{"formula": "MoP (molybdenum phosphide)", "sg": "#187", "lab value": "volume = 14.35 Å³/atom (diffraction)", "xc": "DFT (PBE)", "mean atomic volume [Å³/atom]": 14.6}
{"formula": "TiCoRu3Si10", "sg": "#160", "xc": "DFT (PBE)", "density of electronic states g(E) within roughly 0.4 eV on either side of the Fermi level [states/eV per atom]": 0.420}
{"formula": "GeSi2", "sg": "#156", "case": "[0001] axis strained uniaxially by +2%", "xc": "Tersoff (force field)", "elastic strain energy [meV/atom]": 4.217, "σ_uniaxial (tensile > 0) [GPa]": 3.230}
{"formula": "Sn2Ge5Si", "sg": "P3m1", "case": "+1.2% shear strain between [0001] and [11-20]", "xc": "GFN1-xTB (tight binding)", "elastic strain energy [meV/atom]": 0.247, "shearing stress (τ) [GPa]": 0.255}
{"formula": "MgNi3V4O12", "sg": "#12", "xc": "PBE+U", "largest local spin magnetic moment μ_spin [μ_B]": 1.760}
{"formula": "PtNi3GeSi3", "sg": "#6", "xc": "r2SCAN meta-GGA", "density of electronic states g(E) within roughly 0.2 eV on either side of the Fermi level [states/eV per atom]": 0.308}
{"formula": "Mn2CoO3", "sg": "Immm", "case": "-2.4% biaxial strain in the (001) plane", "xc": "DFT (PBEsol)", "net spin moment [μ_B/atom]": 1.85}
{"formula": "Ba2TiPbO6", "sg": "Amm2", "case": "+2.25% shear strain between [001] and [010]", "xc": "DFT (PBEsol)", "elastic strain energy [meV/atom]": 1.261, "shearing stress (τ) [GPa]": 1.236}
{"formula": "CoCuAl", "sg": "Imma", "case": "at 8 GPa", "xc": "MACE-MPA-0 (machine-learned potential)", "mean atomic volume [Å³/atom]": 12.0}
{"formula": "In2ScAlO6", "sg": "#187", "xc": "DFT-LDA", "electron band mass [m0]": 0.29}
{"formula": "NaFeO2 (sodium ferrite)", "sg": "#12", "case": "-1% (001) biaxial strain", "xc": "DFT (PBEsol)", "ε⊥ (normal to the (001) plane) [%]": 0.554}
{"formula": "Ba2AgSi3", "sg": "Fddd", "case": "-2.4% uniaxial strain along [001]", "lab value": "Ba2AgSi3 (Fddd): a = 8.613, b = 14.927, c = 19.639 Å (diffraction, on the paper's own axes)", "xc": "DFT (PBE)", "unit cell dimension a [angstrom]": 8.681, "lattice constant b [angstrom]": 15.05, "unit-cell edge length c [angstrom]": 19.37, "density [g/cc]": 4.901, "average nearest-neighbor distance [angstrom]": 2.770, "minimum distance from Ba to its nearest neighbors [angstrom]": 3.356}